Calculated properties

Q: What does PBEsol give for HgZn<sub>5</sub>Te<sub>6</sub> in C222, No. 21 (remark: without LO-TO splitting)?
A: The highest phonon wavenumber at q = 0 (without LO–TO splitting) is 190 cm-1.

Q: What does PBEsol give for Nb2FePtSn2 in I-42d (-3% biaxial strain in the (100) plane) (remark: without LO-TO splitting)?
A: The highest phonon wavenumber at q = 0 (without LO–TO splitting) is 292 cm-1.

Task: estimate the r2SCAN result for Ga2PSb in R3m (remark: without LO-TO splitting).
Answer: highest phonon wavenumber at q = 0 (without LO–TO splitting) 348 cm-1

Q: What does EAM (force field) give for ZrTiW in Imma, No. 74 (remark: doubtful: it relaxed to a cell whose proportions differ from the given one's by over 8%; without LO-TO splitting)?
A: The highest phonon wavenumber at q = 0 (without LO–TO splitting) is 404 cm-1.

Q: What does r2SCAN give for NiAuSn in I4/mmm, No. 139 (under uniaxial strain of +1.5% in the [100] direction) (remark: without LO-TO splitting)?
A: The highest phonon wavenumber at q = 0 (without LO–TO splitting) is 197 cm-1.

Task: estimate the LDA result for CV2 in P-3m1 (+1.8% shear strain between [0001] and [1-100]) (remark: without LO-TO splitting).
Answer: highest phonon wavenumber at q = 0 (without LO–TO splitting) 717 cm-1

Q: What does PBEsol give for Cs2Li3At5 in C2/m (+3.6% biaxial strain in the (100) plane, other dimensions held) (remark: without LO-TO splitting)?
A: The highest phonon wavenumber at q = 0 (without LO–TO splitting) is 279 cm-1.

Task: estimate the HSE06 result for SnBi3 in Pmm2 (remark: without LO-TO splitting).
Answer: highest phonon wavenumber at q = 0 (without LO–TO splitting) 98 cm-1

Q: What does r2SCAN give for RbK2TlBr4 in P2/m, monoclinic ((001) plane strained biaxially by +3.6%) (remark: without LO-TO splitting)?
A: The highest phonon wavenumber at q = 0 (without LO–TO splitting) is 123 cm-1.

Task: estimate the r²SCAN+D3(BJ) result for lithium tetrafluoroaurate (LiAuF<sub>4</sub>) in I4/mcm, No. 140 (remark: without LO-TO splitting).
Answer: highest phonon wavenumber at q = 0 (without LO–TO splitting) 588 cm-1

Q: What does PET-MAD-S 1.6 (machine-learned potential) give for LiCa<sub>2</sub>AgI<sub>6</sub> in R3, No. 146 (remark: without LO-TO splitting)?
A: The highest phonon wavenumber at q = 0 (without LO–TO splitting) is 209 cm-1.

Q: What does MACE-MPA-0 (machine-learned potential) give for ordered Sc<sub>0.4</sub>Al<sub>0.6</sub>N in Imm2, No. 44 (remark: without LO-TO splitting)?
A: The highest phonon wavenumber at q = 0 (without LO–TO splitting) is 718 cm-1.

Q: What does r²SCAN+D3(BJ) give for Ba4Se3Te in I4/mmm (+1% uniaxial strain along [110]) (remark: without LO-TO splitting)?
A: The highest phonon wavenumber at q = 0 (without LO–TO splitting) is 133 cm-1.

Q: What does PBEsol give for AuInTe<sub>4</sub> in C2/m, No. 12 (+3% biaxial strain in (001), no Poisson relaxation) (remark: without LO-TO splitting)?
A: The highest phonon wavenumber at q = 0 (without LO–TO splitting) is 167 cm-1.

Q: What does PBEsol give for Ti<sub>2</sub>SiC in P4/mmm, No. 123 (under uniaxial strain of +1% in the [100] direction) (remark: without LO-TO splitting)?
A: The highest phonon wavenumber at q = 0 (without LO–TO splitting) is 548 cm-1.

Q: What does r2SCAN give for LiCdPTe<sub>4</sub> in I-4, No. 82 (remark: without LO-TO splitting)?
A: The highest phonon wavenumber at q = 0 (without LO–TO splitting) is 353 cm-1.

Q: What does r2SCAN give for FrLuO<sub>2</sub> in P6<sub>3</sub>/mmc, No. 194 (remark: without LO-TO splitting)?
A: The highest phonon wavenumber at q = 0 (without LO–TO splitting) is 472 cm-1.

Q: What does r2SCAN give for SnGe2SiTe8 in P-4 (remark: doubtful: it relaxed to a cell whose proportions differ from the given one's by over 8%; without LO-TO splitting)?
A: The highest phonon wavenumber at q = 0 (without LO–TO splitting) is 368 cm-1.

Q: What does r²SCAN+D3(BJ) give for BiSbTe<sub>5</sub> in Cm, No. 8 (under uniaxial strain of -1% in the [010] direction) (remark: without LO-TO splitting)?
A: The highest phonon wavenumber at q = 0 (without LO–TO splitting) is 179 cm-1.

Task: estimate the HSE06 result for BaPtZnIn in R3m, No. 160 (remark: without LO-TO splitting).
Answer: highest phonon wavenumber at q = 0 (without LO–TO splitting) 178 cm-1

Q: What does SevenNet-l3i5 (machine-learned potential) give for Ca<sub>4</sub>Ag<sub>3</sub>AuSb<sub>4</sub> in Imm2, No. 44 (remark: without LO-TO splitting)?
A: The highest phonon wavenumber at q = 0 (without LO–TO splitting) is 168 cm-1.

Task: estimate the PBEsol result for ZrAgGa<sub>2</sub> in P4/mmm, No. 123 (+1.5% (001) biaxial strain) (remark: without LO-TO splitting).
Answer: highest phonon wavenumber at q = 0 (without LO–TO splitting) 219 cm-1

Task: estimate the SevenNet-l3i5 (machine-learned potential) result for CrCdInF<sub>6</sub> in P312, No. 149 (remark: without LO-TO splitting).
Answer: highest phonon wavenumber at q = 0 (without LO–TO splitting) 472 cm-1

Task: estimate the rVV10 result for thallous fluoride (TlF) in P4/nmm, No. 129 (at 2 GPa) (remark: without LO-TO splitting).
Answer: highest phonon wavenumber at q = 0 (without LO–TO splitting) 213 cm-1

Q: What does r2SCAN give for ordered Mg<sub>0.2</sub>Cd<sub>0.8</sub>Te in I-4m2, No. 119 (-3% (001) biaxial strain) (remark: without LO-TO splitting)?
A: The highest phonon wavenumber at q = 0 (without LO–TO splitting) is 283 cm-1.

In the lab, unstrained InP (zincblende, F-43m) shows a highest zone-centre phonon of 308.2 cm⁻¹ (4.2 K, quoted from earlier work).
Task: estimate the PBEsol result for NaCl-type indium monophosphide (-0.5% (110) biaxial strain) (remark: without LO-TO splitting).
Answer: highest phonon wavenumber at q = 0 (without LO–TO splitting) 184 cm-1

Task: estimate the MACE-MPA-0 (machine-learned potential) result for In4GeO8 in C2/m (remark: without LO-TO splitting).
Answer: highest phonon wavenumber at q = 0 (without LO–TO splitting) 671 cm-1

Q: What does PBEsol give for CsAgI<sub>2</sub> in P4/nmm, No. 129 (remark: without LO-TO splitting)?
A: The highest phonon wavenumber at q = 0 (without LO–TO splitting) is 138 cm-1.

Task: estimate the r2SCAN result for TlSe-type In<sub>0.5</sub>Ga<sub>0.5</sub>Te (at 1 GPa) (remark: without LO-TO splitting).
Answer: highest phonon wavenumber at q = 0 (without LO–TO splitting) 228 cm-1

Q: What does rev-vdW-DF2 give for MgAl<sub>2</sub>Se<sub>4</sub> in R-3m, No. 166 (remark: without LO-TO splitting)?
A: The highest phonon wavenumber at q = 0 (without LO–TO splitting) is 461 cm-1.

Q: What does HSE06 give for SbAl<sub>3</sub>P<sub>4</sub> in P3m1, No. 156 (remark: without LO-TO splitting)?
A: The highest phonon wavenumber at q = 0 (without LO–TO splitting) is 458 cm-1.

Task: estimate the HSE06 result for Cs<sub>2</sub>YbCl<sub>4</sub> in I4/mmm, No. 139 (at 4.5 GPa) (remark: without LO-TO splitting).
Answer: highest phonon wavenumber at q = 0 (without LO–TO splitting) 317 cm-1